Simulation summary

| Compound | Space group | Method | Remark | Calculated band gap [eV] | lab value |
|---|---|---|---|---|---|
| PdO2 | Pbcn | hybrid DFT (HSE06) | - | 1.89 | - |
| MgZn2Se2S | P3m1, #156 | DFT (r2SCAN) | - | 2.27 | - |
| LiThAgAs2 | P3m1 | DFT (r2SCAN) | - | 1.17 | - |
| rocksaline MgWN2 | - | hybrid DFT (HSE06) | - | 1.59 | - |
| In8SbP7 | P3m1, #156 | hybrid DFT (HSE06) | - | 1.04 | - |
| (NH4)6Zn6RhF21 | R-3 | DD-r2SCANH with spin-orbit coupling | - | 7.57 | - |
| Sc4AlB4N3 | R-3m, #166 | DFT (PBEsol) | - | 0.00 | - |
| TlHg3Cd3GeAs3Se12 | R3, #146 | hybrid DFT (HSE06) | - | 2.49 | - |
| In2Ge3SiS2 | P3m1 | TASK | - | 1.43 | - |
| Mg6ZrS8 | Cmmm, #65 | hybrid DFT (HSE06) | - | 2.92 | - |
| PtHfO4 | Pnma, #62 | hybrid DFT (HSE06) | - | 3.36 | - |
| HfMo3O8 | P3m1, #156 | hybrid DFT (HSE06) | - | 1.92 | - |
| MgNb2O4 | Pbcn, #60 | hybrid DFT (HSE06) | - | 2.22 | - |
| Nd2LuGa5O12 | I4122, #98 | GW (G₀W₀@r2SCAN) | 4f levels left out | 5.68 | - |
| Ga4As3P | P-43m, #215 | hybrid DFT (HSE06) | - | 1.67 | Ga4As3P (alloy, F-43m): band gap = 1.72 eV (film, photoluminescence) |
| NF3 | I-43m | hybrid DFT (HSE06) | - | 8.72 | - |
| InGa2N3 | Cc | G0W0 with spin-orbit coupling | - | 1.99 | - |
| Lu2Sc2Hf3O12 | P-1 | hybrid DFT (HSE06) | - | 6.16 | - |
| BaLaY3Si3O13 | P63, #173 | hybrid DFT (HSE06) | - | 6.06 | - |
| Sr3Pd2Cu | P-3m1, #164 | DFT (r2SCAN) | - | 0.00 | - |
| Ca13Zr2Ir2 | I4/mmm, #139 | DFT (r2SCAN) | - | 0.00 | - |
| KCaHF2 | Pnma, #62 | hybrid DFT (HSE06) | - | 6.18 | - |
| Ca2OBr2 | Pnma, #62 | DFT (r2SCAN) | - | 4.56 | - |
| BaCaAl8 | P4/mmm, #123 | DFT (r2SCAN) | - | 0.00 | - |